Simulation summary

Compound, Space group, Method, Remark, Result, expt.
Zr3S2Cl6, P-3m1, GGA-PBEsol, -, formation energy from the elements -1.8 eV atom⁻¹, -
Hf3Co2PdSn3, P-62m, r²SCAN, -, largest site-resolved magnetic moment 1.09 μB; magnetisation μ_0M 0.00 T; modulus of the electron spin polarization P(E_F) 0.0 %; energy by which FM order is favored over the best competing order -117 meV per magnetic atom, -
KMnAs, P4/nmm, r²SCAN, -, largest site-resolved magnetic moment 4.09 μB; magnetisation μ_0M 0.00 T; energy by which FM order is favored over the best competing order -369.7 meV per magnetic atom, "ordered moment 4.03 μB (powder, for Mn, 14 K, neutron diffraction)"
Gd3Sn, Pm-3m, r²SCAN, -, bulk modulus K 52 GPa, -
PdTlPb2, P4/mmm, r²SCAN, -, net magnetization 0.0 μB/atom, -
α-cristobalite SiO2, P41212, GGA-PBE, -, mean atomic volume 15 Å^3/atom, "volume 14.11 Å³/atom (10 K, diffraction)"
Ba4ZnFe4O11, I-4, r²SCAN+U, -, calculated energy band gap 2.9 eV, -
MnTcI6, P-62m, r²SCAN+U+rVV10, -, largest site-resolved magnetic moment 4.50 μB; magnetisation μ_0M 0.00 T; energy by which FM order is favored over the best competing order -58 meV per magnetic atom, -
CsCoTaTe4, I-4, r²SCAN, -, net magnetization 0.0 μB/atom, -
CsAgCl2, P4/mbm, HSE, -, calculated energy band gap 3.3 eV, "CsAgCl2 (Cmcm): band gap 4.17 eV (powder, UV-vis absorption)"
Zr2Ir2Sn, P4/mbm, GGA-PBE, -, net magnetization 0.0 μB/atom, -
EuBi2O4, R-3m, r²SCAN+rVV10, the magnetic order is undecided, largest site-resolved magnetic moment 6.32 μB; magnetisation μ_0M 0.00 T; modulus of the electron spin polarization P(E_F) 0.0 %; energy by which FM order is favored over the best competing order -1 meV per magnetic atom, -
Cs2NaP7, P1, HSEsol, -, formation energy from the elements -0.4 eV atom⁻¹, -
K3Mn2AuO4, P4/mmm, r²SCAN, -, mean atomic volume 17 Å^3/atom, -
Mg2TaN3, Cmc2_1, r²SCAN, -, mean atomic volume 13 Å^3/atom, -
ZnNiO2, R-3m, r²SCAN+U, -, largest site-resolved magnetic moment 1.68 μB; magnetisation μ_0M 0.00 T; energy by which FM order is favored over the best competing order -6 meV per magnetic atom, -